In experiments on Na3AgS2 (Ibam), the volume is 23.06 Å³/atom (diffraction).
Task: estimate the HSE result for Na₃AgS₂ in Ibam.
Answer: atomic volume 23.3 Å³/atom